Simulation summary

Q: What does SevenNet-0 (machine-learned potential) give for tetragonal Ga₂AsBi (space group P4̄m2) (-2.25% (110) biaxial strain)?
A: The V/N is 27.8 Å³/atom.

Task: estimate the GGA-PBEsol result for monoclinic Cd₃Se₃O₁₀ (space group P2₁) (-4.5% (010) biaxial strain).
Answer: a-axis lattice constant 8.014 Å, b-axis length 5.569 Å, length of lattice vector c 10.26 Å, calculated density 5.622 g/cm³, average nearest-neighbour interatomic distance 1.795 Å and distance from oxygen to the closest atom in its first coordination shell 1.654 Å
Measurements on Cd3Se3O10 (P21) find a = 8.303, b = 5.338, c = 10.848 Å (diffraction, on the paper's own axes).

Q: What does GGA-PBE give for tetragonal RhCuAl₄ (space group I422) (-1% uniaxial deformation along [110])?
A: The average Poisson strain is 0.328 %.

Q: What does rigid-ion Morse (force field) give for tetragonal Zr₃Ti₂O₁₀ (space group I4/mmm)?
A: The V/N is 10.6 Å³/atom.

Task: estimate the rigid-ion Morse (force field) result for tetragonal Ba₂SnTiO₆ (space group P4/mmm) (+1.5% (110) biaxial strain).
Answer: strain energy 4.430 meV atom⁻¹ and average of the two in-plane principal stresses (tension taken as positive) 3.441 GPa

Q: What does LDA give for ScGaN2 (space group R-3m)?
A: The formation energy from the elements is -1.35 eV atom⁻¹.

Q: What does CHGNet 0.3.0 (machine-learned potential) give for tetragonal Pb₅STe₄ (space group I4/mmm) (at a pressure of 1 GPa)?
A: The V/N is 33.2 Å³/atom.

Q: What does revPBE give for orthorhombic TaIrSi₂ (space group Pmn2₁)?
A: The D(E) averaged from about 0.2 eV below to about 0.2 eV above E_F is 0.392 states/eV per atom.

Q: What does GGA-PBE give for rutile HfO₂ (space group P4₂/mnm) (+1% (001) biaxial strain)?
A: The minimum optical phonon frequency ω_min at the Γ point (imaginary modes negative) is 94.38 cm-1 and the average electronic part of the relative permittivity is 4.633.
As measured, unstrained HfO2 (phase not stated) has an electronic permittivity of 4 (from refractive index squared).

Q: What does LAK give for tetragonal CaNi₂P₂ (space group I4/mmm)?
A: The D(E) averaged from about 0.2 eV below to about 0.2 eV above E_F is 0.415 states/eV per atom.

Task: estimate the GLLB-SC result for cubic BAs.
Answer: hole effective mass (harmonic mean over directions) 0.229 m₀

Task: estimate the GGA-PBEsol result for hexagonal ZnCdAsCl (space group P6̄m2).
Answer: calculated density 4.932 g/cm³, average nearest-neighbour interatomic distance 2.633 Å, a-axis lattice constant 4.560 Å, length of lattice vector c 5.388 Å and ⟨d⟩ from the Zn site to its 5 NNs 2.657 Å